PET-OMat-S (machine-learned potential) gives Al2RhCu (P4/mmm, tetragonal) (remark: without LO-TO splitting) a highest Γ-point phonon frequency of 320 1/cm. PBE gives Pt2Al3 (P-3m1) (at 8 GPa) an a of 4.172 Å, a unit-cell parameter c of 5.157 Å, a mass density of 10.06 g/cc, an average distance from each atom to its closest neighbor of 2.489 Å, a shortest Pt–X distance (X in the first shell) of 2.473 Å and a longest Pt bond length in the first coordination shell of 2.957 Å. Experimentally, Pt2Al3 (hexagonal, P-3m1) at ambient pressure has a = 4.209 Å. Experimentally, Pt2Al3 (phase not stated) at ambient pressure has a density of 9.862 g/cm³ (phase stable below 1794 K, X-ray). PBE+D3(BJ) predicts that Tl2CuSr2O6 (Cmce, orthorhombic) has a DOS near E_F (about ±0.4 eV) of 0.137 states/eV per atom. BLYP gives ScCs3Cl6 (Fm-3m, cubic) (using the Rb3ScCl6 cell parameters) (remark: doubtful) an electron effective mass of 2.20 m_0. GW (G0W0@PBE) predicts that rutile GeO2 (P42/mnm) has a computed energy band gap of 3.63 eV. Experimentally, it has a band gap of 4.6 eV (rutile). HSE06@PBE predicts that zinc-blende ZnS (under biaxial strain of -1.5% in the (110) plane) has a computed E_g (direct) of 3.410 eV. Measurements on unstrained ZnS (sphalerite, F-43m) find a band gap of 3.6 eV. TASK gives ZrS2 (P-3m1) (-1% biaxial strain in the (0001) plane) a computed energy band gap of 1.30 eV. In the lab, unstrained ZrS2 (P-3m1) shows a band gap of 1.7 eV. PBEsol predicts that Mo2Nb (I4/mmm, tetragonal) has a DOS near E_F (about ±0.2 eV) of 0.483 states/eV per atom and an average Fermi velocity of 7.555 10⁵ m/s. LAK gives RuNiPt2 (P4/mmm) an E_f of 0.06 eV atom⁻¹. PBEsol gives TiPtS4 (P-3m1) a DOS near E_F (about ±0.2 eV) of 0.195 states/eV per atom. MACE-MPA-0 (machine-learned potential) predicts that YAgOSe (R3m) (remark: doubtful: it relaxed to a cell whose proportions differ from the given one's by over 8%) has a volume of 19.7 Å³/atom. PET-MAD-S 1.6 (machine-learned potential) predicts that ordered Ga0.8Al0.2P0.2Sb0.8 (Cm, monoclinic) has a lowest ω_opt(Γ) (< 0 if imaginary) of 56.42 1/cm. LDA gives BiNiSc (F-43m, cubic) (using the ScNiSb cell parameters) a compression modulus of 155 GPa. PW91 predicts that Co2TaZr2Si3 (Cmc21, orthorhombic) has a DOS near E_F (about ±0.4 eV) of 0.648 states/eV per atom. PBE predicts that NiPdSi2 (P21/m, monoclinic) has an a of 5.417 Å, a unit-cell edge length b of 3.414 Å, a unit-cell parameter c of 5.921 Å, a mass density of 6.711 g/cc, an average distance from each atom to its closest neighbor of 2.350 Å and a β (conventional cell) of 90.45 deg. non-SCC DFTB (tight binding) gives high quartz (SiO2) (under biaxial strain of -1% in the (10-10) plane) a volume of 12.9 Å³/atom. In the lab, unstrained SiO2 (P6222) shows a volume of 13.23 Å³/atom (diffraction). PBEsol predicts that MoZrN2 (R-3m, rhombohedral) has a DOS near E_F (about ±0.2 eV) of 0.528 states/eV per atom and an average Fermi velocity of 4.953 10⁵ m/s. RPBE predicts that GeSc2TiO6 (R3) has a computed E_g (direct) of 2.062 eV. LDA predicts that InAlNSb (P3m1) (remark: doubtful: it includes the strain energy of another functional's geometry) has an E_f of -0.06 eV atom⁻¹. MACE-MPA-0 (machine-learned potential) gives KVO2 (P4/mmm) a volume of 13.1 Å³/atom. PBEsol gives Ag2S (Cmcm, orthorhombic) (under biaxial strain of -1.6% in the (001) plane) a longest S bond length in the first coordination shell of 2.589 Å. MACE-MPA-0 (machine-learned potential) gives WAl (Cmmm, orthorhombic) a volume of 15.3 Å³/atom. optB88-vdW predicts that Co2IrTi (P4/mmm, tetragonal) (under biaxial strain of -1% in the (110) plane) has a DOS near E_F (about ±0.2 eV) of 1.067 states/eV per atom and an average Fermi velocity of 3.131 10⁵ m/s. r2SCAN+rVV10 gives α-MgCl2 (at 1 gigapascals) a computed energy band gap of 6.42 eV. Measurements on MgCl2 (R-3m) at ambient pressure find a band gap of 9.2 eV.